r2SCANh run on AlGaYN3 in P63mc, no. 186, at the lattice parameters of ScGaAlN3 finished: calculated bandgap = 3.35 eV
HSE12s run on WMnSrBaO6 in F-43m, no. 216 finished: calculated bandgap = 2.97 eV
WC run on YInSc2N4 in P4mm, no. 99 finished: calculated bandgap = 0.34 eV
HSE06 hybrid DFT run on WNbVC3 in I4mm, no. 107, uniaxial ε_[100] = +1.5%, ε_⊥ = 0 finished: calculated bandgap = 0.00 eV
HSE06 hybrid DFT run on AlAu3 in P63/mmc, no. 194 finished: calculated bandgap = 0.00 eV
SCAN run on Sn7C in Pm, no. 6 finished: calculated bandgap = 0.00 eV
GW (G₀W₀@HSE06) run on GaPOS3 in P1, no. 1, uniaxial ε_[001] = +2.4%, ε_⊥ = 0 finished: calculated bandgap = 5.22 eV
vdW-DF-cx run on ordered Sc0.25In0.25Ga0.5N in C2/m, no. 12, at the lattice parameters of ScInAl2N4 finished: calculated bandgap = 1.67 eV
HSE06 hybrid DFT run on PbMgSSe in R3m, no. 160 finished: calculated bandgap = 1.27 eV
HSE06 hybrid DFT run on ordered Cd0.25Zn0.75S0.75Se0.25 in R3m, no. 160 finished: calculated bandgap = 2.32 eV
DD-RSH-CAM+SOC run on ordered LaBr2I0.5Cl0.5 in Amm2, no. 38, under 4 GPa pressure finished: calculated bandgap = 3.65 eV
TASK run on ZnAgAsO4 in I-4, no. 82 finished: calculated bandgap = 2.40 eV
r2SCAN meta-GGA run on ordered Cd0.6Zn0.4Te in R3m, no. 160, +3% axial strain in the [11-20] direction finished: calculated bandgap = 1.11 eV [experiment: Cd0.6Zn0.4Te (alloy, F-43m): band gap 1.84 eV (film, 4.5 K, exciton photoluminescence plus binding energy)]
HSE03 run on GaHf2C in R3m, no. 160 finished: calculated bandgap = 0.00 eV
DFT (PBEsol) run on ordered GaP0.5Sb0.5 in R3m, no. 160, -2.4% axial strain in the [0001] direction finished: calculated bandgap = 0.00 eV
OFR2 run on Li in Im-3m, -1.2% uniaxial strain along [001] finished: calculated bandgap = 0.00 eV [experiment: unstrained Li (bcc, Im-3m): band gap 0 eV (a metal, no gap)]
HSE06 hybrid DFT run on Pd3Si2 in R-3m, no. 166, (0001) plane strained biaxially by +1.2% finished: calculated bandgap = 0.00 eV
AM05 run on NiNb in P4/nmm, no. 129 finished: calculated bandgap = 0.00 eV
HSE06 hybrid DFT run on Hf3ZrZn2N2 in Cm finished: calculated bandgap = 0.00 eV
r2SCAN meta-GGA run on CsMgAs in P4/nmm finished: calculated bandgap = 1.58 eV
TM run on LaC3O6H3 in R3m, no. 160, at the lattice parameters of LuC3O6H3 finished: calculated bandgap = 3.93 eV
HISS run on ordered In0.75Al0.25As0.5Sb0.5 in P3m1, no. 156 finished: calculated bandgap = 0.40 eV
DD-PBE0 run on ordered Sc0.25Al0.75N in Amm2, no. 38 finished: calculated bandgap = 4.33 eV
rVV10+SOC run on MnLaAs in P4/nmm, no. 129 finished: calculated bandgap = 0.00 eV
WC run on Nb3Ta2TiN6 in P3m1, no. 156 finished: calculated bandgap = 0.00 eV
HISS run on V10ScZr in C2/m, no. 12 finished: calculated bandgap = 0.00 eV
HISS run on Ti4C in Pm-3m, no. 221 finished: calculated bandgap = 0.00 eV
MS-B86bl run on Mo3Nb2Ta in P4/mmm, no. 123, at the lattice parameters of TaW2Mo3 finished: calculated bandgap = 0.00 eV
DFT (PBEsol) run on CaMgZnAl in F-43m, at 6 GPa finished: calculated bandgap = 0.00 eV
DFT-LDA run on GaCuCl4 in I-4, no. 82 (remark: doubtful: it relaxed to a cell whose proportions differ from the given one's by over 8%) finished: calculated bandgap = 1.95 eV
WC run on Hg2CdS3 in P3m1, no. 156 finished: calculated bandgap = 0.00 eV
r2SCAN meta-GGA run on Ag3RbTe2 in P-3m1, no. 164, (0001) plane strained biaxially by +0.8% finished: calculated bandgap = 1.96 eV